Computed values

- Sc2InN3 (I4/mmm): DFT-PBEsol (remark: doubtful) electron band mass 0.28 m_e
- CaAuSb (P6_3/mmc, No. 194): DFT-PBEsol atomic volume 24.8 Å³ per atom; vs experiment: volume = 23.85 Å³/atom (diffraction)